formula, symmetry, case, measured, functional, remark, result
LuVO4 (lutetium orthovanadate), I4_1/a, in the ScVO4 lattice, unstrained LuVO4 (I41/amd): band gap 3.87 eV (luminescence excitation spectra), DFT (LDA), -, computed bandgap 2.52 eV
Ta2Se, P4/nmm, [110] axis strained uniaxially by -2.4%, "unstrained Ta2Se (P4/nmm): band gap 0 eV (a metal, no gap)", rVV10, -, computed bandgap 0.00 eV
YTiNO2, I2_12_12_1, -, -, r2SCAN+D3(BJ), -, cell volume per atom 11.4 Å^3/atom
VRhSb, F-43m, pressure: 2.5 GPa, -, r2SCAN+rVV10, -, computed bandgap 0.00 eV
Cu2AlSi2, P-3m1, -, -, MACE-MPA-0 (machine-learned potential), without LO-TO splitting, highest phonon wavenumber at q = 0 (without LO–TO splitting) 267 cm-1
Mn2Fe2N, P4/mmm, -, -, rev-vdW-DF2, doubtful: it includes the strain energy of another functional's geometry, mixing energy relative to Mn4N and Fe4N in the Pm-3m structure -44.53 meV per atom
Cd4SnTe5, I4/mmm, -, -, rev-vdW-DF2, -, formation energy from the elements -0.29 eV/atom
CsRb2As, Fm-3m, -, -, DFT-r2SCAN, -, lowest ω_opt(Γ) (< 0 if imaginary) 50.43 cm-1
ordered NbSe0.75S0.25, P-6m2, pressure: 10 GPa, -, PET-OMat-S (machine-learned potential), -, lowest ω_opt(Γ) (< 0 if imaginary) 93.45 cm-1
Mg3Rh2Cu, P4/mmm, -, -, vdW-DF2, -, lowest ω_opt(Γ) (< 0 if imaginary) 88.88 cm-1
LaFClI, R3m, -, -, rVV10, -, G_Hill 14.90 GPa; VRH Young's modulus 38.54 GPa; C11 90.33 GPa; C12 40.81 GPa; C13 11.81 GPa
CBiO3, R-3m, -, -, rVV10, -, lowest ω_opt(Γ) (< 0 if imaginary) 39.24 cm-1